First-principles data

Co2PtPdSi4 (Pm); PET-OMat-S (machine-learned potential); polycrystalline shear modulus in the Voigt-Reuss-Hill approximation 77.27 GPa; modulus of elasticity (Hill average) 201.8 GPa
Ta2Co (I4/mcm), -1% biaxial strain in the (001) plane; PBE; cell parameter a 6.065 angstrom; unit cell dimension c 5.015 angstrom; mass per unit volume 15.15 g/cm³; ⟨dNN⟩ 2.568 angstrom; min. Co–1NN distance 2.507 angstrom; d_max from Co to its first coordination shell 2.598 angstrom [measured: unstrained Ta2Co (I4/mcm): a = 6.116, c = 4.969 Å (diffraction)]
ordered In0.5Ga0.5Sb (P3m1), P = 1.5 GPa; PBEsol (remark: without LO-TO splitting); maximum zone-center phonon frequency (no LO-TO splitting) 214 1/cm
ferrotapiolite (FeO6Ta2); r2SCAN; magnetic moment 0.44 μ_B/atom
yttrium aluminum nitride YAl4N5 (I4/m); PBE; mass per unit volume 4.457 g/cm³; ⟨dNN⟩ 1.988 angstrom; cell parameter a 6.669 angstrom; unit cell dimension c 4.470 angstrom; average Al-site bond length (6 nearest neighbors) 2.128 angstrom
strontium aluminum hafnium oxide SrAl2HfO6 (R32); MACE-MPA-0+D3(BJ) (machine-learned potential) (remark: without LO-TO splitting); maximum zone-center phonon frequency (no LO-TO splitting) 799 1/cm
CN7Nb8 (C2/m), ε_[100] = +1%, uniaxial; optB88-vdW; theoretical Eg 0.00 eV
CoGeIrSi (P21), ε_[001] = -2%, uniaxial; r2SCAN (remark: doubtful: the average over energy may be far from the value at the Fermi level itself, and can even change the other way); near-Fermi-level density of states (DOS, window half-width ≈ 0.2 eV) 0.308 states/eV per atom